formula; space group; method; remark; energy of formation [eV per atom]; experimental value
TaNbSi; Fmmm; SevenNet-l3i5 (machine-learned potential); -; -0.57; -
SnGe2Si5; R3m, rhombohedral; optB88-vdW; doubtful: it includes the strain energy of another functional's geometry; 0.10; -
IrCu intermetallic; P4mm, tetragonal; r²SCAN+SOC; -; 0.12; -
HfTi4VN6; P3m1; r2SCAN; -; -1.78; -
B2 AuMg; -; PBEsol; -; -0.60; -
Ge4S2SeTe; R3m, rhombohedral; MACE-MPA-0 (machine-learned potential); doubtful: the cell's symmetry or starting geometry may have kept it from a lower structure; -0.16; -
SnGe3SSe3; R3m, rhombohedral; HSE06; doubtful: it includes the strain energy of another functional's geometry; -0.19; -
Ti6Al2N (titanium aluminum nitride); P-3m1, trigonal; vdW-DF2; -; -0.63; -
MnAg8 intermetallic; I4/mmm, tetragonal; r2SCAN; not the ground state; 0.02; -
LaAg3Al2 intermetallic; P6/mmm, hexagonal; LDA; -; -0.32; -
CsScSe2 (cesium scandium selenide); R3m, rhombohedral; N12; -; -1.40; -
LaMnFeSn2 intermetallic; I-4m2, tetragonal; MS1; "not the ground state; doubtful: it includes the strain energy of another functional's geometry"; -0.36; -
LaAu5; P4/mmm; optB88-vdW; -; -0.38; -
SrRh2P2 (strontium rhodium phosphide); P3_221, trigonal; r²SCAN+rVV10; -; -1.10; -
TiGeSn2S4Se4; P1; rVV10; doubtful: it relaxed to a cell whose proportions differ from the given one's by over 8%; -0.52; -
MgLa2SiO6; I4/m, tetragonal; PBEsol; -; -3.26; -
IrCu2Ga intermetallic; P4/mmm, tetragonal; BLYP; -; -0.14; -
β-MoSi2; -; MACE-MPA-0 (machine-learned potential); -; -0.48; MoSi2 (I4/mmm): formation enthalpy = -137.1 kJ/mol (298 K, combustion calorimetry)
MgTaPt2; Pmm2; MS2; doubtful: it includes the strain energy of another functional's geometry; -0.67; -
MgCdHg4Te6 (magnesium cadmium mercury telluride); P3m1, trigonal; LDA; -; -0.29; -
K3BP2; C2/c, monoclinic; r2SCAN; -; -0.55; -
LaSc2Ga2 intermetallic; I4/mmm, tetragonal; MS-PBEl; -; -0.53; -
RbBr2 (rubidium bromide); C2/m, monoclinic; PBEsol; -; -1.35; -
Mg2ScPd2 intermetallic; C2/m, monoclinic; HSE06; -; -0.74; -